Simulation summary

Compound  Space group  System  experiment  Functional  Remark  Result
Al2 Ga1 In1 N4  P3m1  biaxially strained by +2% in the (112̄0) plane  -  DFT-PBEsol  -  V/N 12.2 Å^3/atom
As1 Ge1 Hg1 N1  P3m1  -  -  DFT-PBE  doubtful  Hill shear modulus 27.50 GPa; Hill-averaged Young's modulus 72.42 GPa; second-order elastic constant C11 111.5 GPa; second-order elastic constant C12 47.78 GPa; second-order elastic constant C13 30.97 GPa; second-order elastic constant C33 151.8 GPa
B1 Be2 F2 K1 O3  R32  initial structure: C2  volume 11.78 Å³/atom (diffraction)  DFT-PBEsol  -  V/N 11.8 Å^3/atom
Hg1 K1 Sb1  P6₃/mmc  uniaxial strain ∥ [11̄00]: -1.5%  -  DFT-PBE  -  elastic strain energy 0.968 meV/atom; longitudinal stress in uniaxial tension (+) or compression (−) -0.505 GPa
Pt1 S4 Sn1  C2/m  biaxially strained by -2% in the (100) plane  -  PBE0@PBE  -  calculated minimum direct energy gap 2.722 eV
I2 Li1 Tl1  P4/mmm  -  -  DFT (LDA)  -  conduction-band effective mass 0.46 m0
GaAl3As4  Amm2  -2.4% biaxial strain in the (100) plane  -  DFT-PBEsol  -  V/N 22.1 Å^3/atom
Ta2 Zr1  I4/mmm  uniaxial strain ∥ [001]: -1.5%  -  DFT-PBEsol  -  lattice parameter a 3.367 Å; unit-cell parameter c 10.10 Å; ρ_calc 13.14 g/cm³; average nearest-neighbour interatomic distance 2.842 Å; minimum distance from Ta to its nearest neighbors 2.764 Å; distance from Ta to its farthest first-shell neighbor 3.367 Å
O6 Pb2 Ti1 Zr1  I4/m  -  -  DFT-PBE  -  V/N 13.4 Å^3/atom
Hf1 O8 Si1 Sn2  Pmmm  -  -  DFT (r2SCAN)  -  m_h* (harmonic average over directions) 2.049 m0
F2 Ge1  Pnma  +3% axial strain along [010] at fixed cross-section  -  vdW-DF  doubtful  m_h* (harmonic average over directions) 5.334 m0
Pt1 Si1 Ti1  Pnma  -  -  PET-MAD-S 1.6 (machine-learned potential)  -  V/N 14.8 Å^3/atom
Ag1 Li1 O6 Ta2  R3  -  -  HSE06@PBE  -  calculated minimum direct energy gap 4.317 eV
TiTaW6  Pmmm  -  -  DFT (r2SCAN)  -  lattice parameter a 3.182 Å; unit-cell edge length b 6.350 Å; unit-cell parameter c 6.391 Å; ρ_calc 17.13 g/cm³; average nearest-neighbour interatomic distance 2.747 Å; minimum distance from W to its nearest neighbors 2.736 Å
Al1 B3 Ga2 P6  P3m1  -  -  PBE+D3(BJ)  -  near-Fermi-level density of states (DOS, window half-width ≈ 0.4 eV) 0.267 states/eV per atom
MnPtNi  P3m1  -  -  MACE-MPA-0 (machine-learned potential)  not the ground state; without LO-TO splitting  highest Γ-point phonon frequency 248 1/cm